| Compound | Symmetry | Case | measured | Theory | V/N [Å³ per atom] |
|---|---|---|---|---|---|
| TiCu | Amm2 | uniaxial strain ∥ [100]: -1% | unstrained TiCu (P4/mmm): volume 14.08 Å³/atom (diffraction) | LDA | 13.5 |
| Ni$_3$Cu$_3$Al$_2$ | R3m | 3 GPa | - | GGA-PBEsol | 11.3 |
| SrSi$_2$ | P4$_1$32 | +2.25% (001) biaxial strain | unstrained SrSi2 (P4132): volume 23.26 Å³/atom (diffraction) | GGA-PBEsol | 23.3 |
| B1 HfN | - | - | volume 11.53 Å³/atom (diffraction) | GGA-PBE | 11.8 |